Benchmark for C16H16N4O6S2 (P-1)

Volume. Calculations give 9.55 Å³/atom with r²SCAN+rVV10. Experiment gives 10.17 Å³/atom (293 K, diffraction).